S$_{3}$Se$_{5}$ (P1) was studied in rev-vdW-DF2, where its volume equals 26.6 Å^3/atom.
Within r2SCAN+rVV10, Br$_{3}$Cl$_{5}$Mo$_{2}$O$_{2}$ (P1) is found to have a volume of 24.2 Å^3/atom.
Within DFT (PBEsol), FeNi$_{5}$ (Cmmm) is found to have a volume of 10.5 Å^3/atom.
RuCoNiAl (I-4m2) was studied in DFT (PBEsol), where its volume equals 11.9 Å^3/atom.
Within r2SCAN meta-GGA, RbNaCd2Bi2 (P4mm) is found to have a volume of 34.4 Å^3/atom.
Within DFT (PBEsol), NiPtSi$_{4}$ (P4/mmm) is found to have a volume of 14.5 Å^3/atom.
Within MACE-MPA-0 (machine-learned potential), K3NaOBr2 (I4mm) is found to have a volume of 30.5 Å^3/atom.
Within MACE-MPA-0 (machine-learned potential), BiO$_{2}$Sc$_{2}$ (I4/mmm) is found to have a volume of 17.3 Å^3/atom.
Within DFT (PBEsol), Ti6IrNi (Pm-3) is found to have a volume of 14.8 Å^3/atom.
Within r2SCAN+D3(BJ), Ir$_{2}$RuSi$_{2}$Ta (I4mm) is found to have a volume of 13.5 Å^3/atom.
BaInRh$_{2}$ (P6$_{3}$/mmc) was studied in r2SCAN+D3(BJ)-ATM, where its volume equals 25.6 Å^3/atom.
Fe$_{4}$Ga$_{2}$InMgRu$_{8}$ (I4/mmm) was studied in DFT (PBEsol), where its volume equals 13.4 Å^3/atom.
Ag$_{2}$LaY (Fm-3m) was studied in PET-MAD-S 1.6 (machine-learned potential), where its volume equals 25.9 Å^3/atom.
BaSrLa2Ni2O8 (Amm2) was studied in DFT (PBEsol), where its volume equals 13.0 Å^3/atom.
Within DFT (PBEsol), Se$_{3}$Sn$_{2}$Sr (P-3m1) is found to have a volume of 27.9 Å^3/atom.
Within DFT (PBEsol), Ti4TaNbP2 (Amm2) is found to have a volume of 15.1 Å^3/atom.
Experiment gives In2Si2O7 (C2/m) a volume of 11.89 Å³/atom (300 K, diffraction). Within vdW-DF3-opt1, thortveitite-type indium pyrosilicate is found to have a volume of 12.0 Å^3/atom.
Within PET-OMat-S (machine-learned potential), In$_{3}$ScZr$_{2}$ (Cmmm) is found to have a volume of 22.3 Å^3/atom.
Within HSE06 hybrid DFT, AsBi$_{2}$La$_{4}$Te (P2/m) is found to have a volume of 33.9 Å^3/atom.
Within HSE06 hybrid DFT, Ge$_{6}$SiSn (I-4) is found to have a volume of 23.8 Å^3/atom.
Within BEEF-vdW, Cd$_{2}$LuNi$_{8}$Y (P-4m2) is found to have a volume of 14.6 Å^3/atom.
tetragonal MoRb2Cl4Br2 (I4/mmm) was studied in HISS, where its volume equals 31.0 Å^3/atom.
Within r2SCAN meta-GGA, CaHPZn (Cmc2$_{1}$) is found to have a volume of 16.6 Å^3/atom.
InSbSe$_{3}$ (Cmc2$_{1}$) was studied in r2SCAN+D3(BJ), where its volume equals 26.7 Å^3/atom.
Zn3Sb2O6 (P21/c) was studied in SevenNet-0+D3(BJ) (machine-learned potential), where its volume equals 15.6 Å^3/atom.
Within HISS, MgCdGa7 (Imm2) is found to have a volume of 18.7 Å^3/atom.
Within r2SCAN meta-GGA, ZrCuIn (F-43m) is found to have a volume of 19.9 Å^3/atom.
Within PBEsol+U, CsRbMgMnF6 (Pmmm) is found to have a volume of 14.8 Å^3/atom.
Within HSE06 hybrid DFT, LiNaO$_{2}$ (P-6m2) is found to have a volume of 11.0 Å^3/atom.
Within MACE-MPA-0 (machine-learned potential), C54 Al$_{2}$Ru is found to have a volume of 13.8 Å^3/atom.
STe$_{5}$Zn$_{6}$ (P31m) was studied in PET-OMAD-S (machine-learned potential), where its volume equals 26.4 Å^3/atom.
Within DFT (PBEsol), trimagnesium dinitride (R-3c) is found to have a volume of 12.0 Å^3/atom.